Calculated properties

| Crystal | Symmetry | System | Method | Calculated lowest direct band-gap energy E_dir [eV] | expt. |
|---|---|---|---|---|---|
| GaAlO₃ | R3, no. 146 | with the lattice vectors of InAlO₃ | PBE0@PBE | 4.885 | GaAlO3 (alloy, R-3c): band gap = 6.45 eV (film, XPS energy-loss onset) |
| rubidium bromide | Pm3̄m, no. 221 | with the lattice vectors of CsBr | PBE | 3.687 | unstrained RbBr (Fm-3m): band gap = 7.2 eV |
| ScGaO₃ | P6₃/mmc, no. 194 | - | GW (G0W0@PBE) | 4.833 | - |
| β-Y2Si2O7 | C2/m | - | HSE06@PBE | 6.572 | - |
| germanium disulphide | I4̄2d, no. 122 | +3% [110] uniaxial strain | PBE | 2.586 | - |
| H2ZnO2 | - | sheet, +0.5% biaxial strain in its plane | HSE06 | 3.925 | - |
| GaSBr | - | sheet, +1% biaxial strain in its plane | PBE0@PBE | 3.174 | - |
| Si₅C₃Ge₂ | I4̄m2, no. 119 | P = 4.5 GPa | GFN1-xTB (tight binding) | 0.375 | - |